Calculated properties

formula  space group  system  method  remark  result  measured
LuGeSe3  P-31m  -  r²SCAN+rVV10  -  net magnetic moment 0.00 μB per atom  -
HfS8Sn4Ta3  P63/mmc  -  Meep, on r²SCAN+rVV10  -  contrast of the mask's dense lines 95.1 %; mask's difference in best focus between two pitches 6.0 nm  -
RbAuO2  Pmmm  -  DFT (r2SCAN)  -  calculated band gap 1.56 eV  -
Al2Au2Ba2O5Sr  P1  -  DFT (r2SCAN)  -  bulk modulus 61 GPa  -
I2Pt  R-3  -  DFT (r2SCAN)  -  formation energy -0.17 eV per atom  I2Pt (phase not stated): formation enthalpy = -16.7 kJ/mol (298 K)
CuO  P42/mmc  temperature: 300  Boltzmann equation in r²SCAN+U  without scattering by spins  mean lattice thermal conductivity in r2SCAN+U at 300 K 56.9 W/(m K); lattice thermal conductivity in its worst direction at 300 K by the Boltzmann equation in r2SCAN+U 32.54 W/(m K); ratio of the best direction's lattice thermal conductivity to the worst's at 300 K by the Boltzmann equation in r2SCAN+U 2.12  CuO (C2/c): thermal conductivity = 17.65 W/(m K) (300 K)
SiSe2  I-42d  -  hybrid DFT (HSE06)  -  volume 26.6 Å³ per atom  SiSe2 (Ibam): volume = 28.28 Å³/atom (diffraction)
CaGa2O4  Pnma  (112) surface  DFT (r2SCAN)  -  surface energy 1.22 J/m²  -
BaGe2Te3Ti2  Cmcm  spin-orbit: if heavy  the Boltzmann equation for a metal (on r²SCAN's electron-phonon coupling, with PBEsol's spin-orbit correction)  -  phonon-limited resistivity at 300 K in r2SCAN, with any correction for spin-orbit coupling 32.11 μΩ cm; phonon-limited resistivity at 300 K along the best direction 20.12 μΩ cm; ratio of the highest to the lowest resistivity by direction 51.65; mean free path of electrons at 300 K in r2SCAN, with any correction for spin-orbit coupling 14.6 nm; Drude lifetime of the electrons at 300 K in r2SCAN, with any correction for spin-orbit coupling 27.9 fs; resistivity at 300 K of a square wire 8 nm wide in r2SCAN, with any correction for spin-orbit coupling 31.0 μΩ cm  -
CdHgS2  P-4m2  temperature: 300  Boltzmann equation in r²SCAN+rVV10  -  mean lattice thermal conductivity at 300 K by the Boltzmann equation in r2SCAN 0.98 W/(m K); lattice thermal conductivity in its worst direction at 300 K by the Boltzmann equation in r2SCAN 0.70 W/(m K); ratio of the best direction's lattice thermal conductivity to the worst's at 300 K by the Boltzmann equation in r2SCAN 1.62; mean width of the phonons, as a share of their frequency, in r2SCAN with dispersion forces at 300 K 6.1 %; share of the lattice thermal conductivity that is tunnelling between modes at 300 K by the Boltzmann equation in r2SCAN 11.08 %  -
Zr7B2N6  P-3m1  (10-15) surface  DFT (r2SCAN)  -  surface energy 1.71 J/m²  -
InTe3  Im-3m  -  r²SCAN+rVV10  -  spin polarisation of the current, negative for the minority spin 0.00 %; root-mean-square Fermi velocity 12.46 10⁵ m/s; lowest plasma frequency of any direction 7.36 eV; resistivity times mean free path 12.1 10⁻¹⁶ Ω m²; resistivity times mean free path, along the best axis 12.1 10⁻¹⁶ Ω m²; resistivity times mean free path, along the worst axis 12.1 10⁻¹⁶ Ω m²  -
CdO4Sc2  Pnma  -  DFT (r2SCAN)  -  shear modulus 63 GPa; Young's modulus 167 GPa  -
Mg2NiO3  P-3m1  -  r²SCAN+U  -  volume 9.2 Å³ per atom  -
C3Mo2Ti2  R-3m  (10-17) facet  DFT (r2SCAN)  -  work function 4.19 eV  -
PtSSi  R3  -  r²SCAN+rVV10  -  volume 16.2 Å³ per atom  -
Ba2Hf5O18Ra4Ti  P-3m1  -  DD-r²SCANH with spin-orbit coupling  -  calculated band gap 5.01 eV  -
Ag5SeTl  P4/nmm  -  r²SCAN+rVV10  -  bulk modulus 58 GPa  -
N3Nb3Sc  Pm-3m  spin-orbit: if heavy  linear response in r²SCAN  -  electron-phonon coupling λ 0.49  -
Pt3Zr  P63/mmc  (10-13) facet  r²SCAN+rVV10  -  surface energy 2.44 J/m²  -
CuMn4NaTe6  Cm  -  DFT (r2SCAN)  -  largest atomic moment 4.37 μB; magnetisation 0.56 T; size of the spin polarisation at Fermi level 100 %; lead of parallel spins over the best other order 21 meV per magnetic atom  -
FeH6Mg2  Fm-3m  -  DFT (r2SCAN)  -  bulk modulus 85 GPa  bulk modulus = 75.4 GPa (powder, high-pressure synchrotron X-ray diffraction)
Al3B4  R-3m  -  DFT (LDA)  -  density 3.12 g/cm³; energy above competing phases 31 meV/atom; states at Fermi level 0.16 per eV per atom  -
Ca7ZrN6  Ibam  -  DFT (r2SCAN)  -  formation energy -1.14 eV per atom  -
ClH2HgN  Pmma  -  r²SCAN+rVV10  -  formation energy -0.45 eV per atom  -
La3Si8Th  P-4m2  -  Eliashberg theory (on r²SCAN's linear response, with PBEsol's spin-orbit correction)  -  coherence length without defects in r2SCAN, with any correction for spin-orbit coupling 168 nm; product of λ and the phonons' mean square energy in r2SCAN, with any correction for spin-orbit coupling 399 meV²; logarithmic mean energy of the phonons that couple in r2SCAN, with any correction for spin-orbit coupling 18.4 meV  -
GeN4Si2  P21/m  -  first-order quasi-harmonic phonons in HSE06 (with r²SCAN's k-mesh correction)  -  volume at 300 K with vibrations by HSE06 11.06 Å³ per atom; share of the positive part of the expansion at 300 K that modes with a negative Grüneisen parameter cancel, by HSE06 24 %  -
LuO6PbSrTa  P21  -  hybrid DFT (HSE06)  -  volume 14.1 Å³ per atom  -
Cu3Mn  Pm-3m  -  DFT (r2SCAN)  -  bulk modulus 136 GPa  -
F4H2KMg2Na  Immm  -  r²SCAN+rVV10  -  formation energy -2.48 eV per atom  -
AgAl5  P63/mmc  -  DFT (r2SCAN)  -  ratio of the second-greatest to the greatest of the three principal plasma energies 1; share of sunlight that a flat surface absorbs 13 %; transmittance of daylight through a film 10 nm thick 9 %; plasmonic quality −ε1/ε2 at 633 nm 1.54; reflectance at 633 nm 86 %; contrast of the reflectance between polarisations at 633 nm 4 points  -
Ge4O18Si5  C2/c  -  hybrid DFT (HSE06)  -  calculated least direct gap 5.89 eV  -